How well do first-principles methods describe LaAlGe (I41md)?

Lattice constant a. In the lab it is 4.339 Å (tetragonal, ordered alpha-ThSi2 derivative, single crystal, 300 K, powder XRD) and 4.334 Å (LaPtSi-type tetragonal, single crystal, 250 K, single-crystal x-ray diffraction). Calculations give 4.377 Å with DFT (r2SCAN), 4.309 Å with DFT (PBEsol), 4.37 Å with DFT (PBE) and 4.275 Å with DFT (LDA).

Lattice constant c. Experiment gives 14.821 Å (tetragonal, ordered alpha-ThSi2 derivative, single crystal, 300 K, powder XRD), 14.82 Å (body-centred tetragonal, LaPtSi type), 14.81 Å (LaPtSi-type tetragonal, single crystal, 250 K, single-crystal x-ray diffraction) and 14.828 Å (diffraction). Calculations give 14.76 Å with DFT (r2SCAN), 14.74 Å with DFT (PBEsol), 14.86 Å with DFT (PBE) and 14.61 Å with DFT (LDA).

Debye temperature. In the lab it is 436 K (LaPtSi-type tetragonal, calorimetric, heat capacity). Calculations give 310.9 K with PET-OMAD-S (machine-learned potential), 350.5 K with DFT (PBEsol), 346.6 K with DFT (r2SCAN) and 287.6 K with SevenNet-l3i5 (machine-learned potential).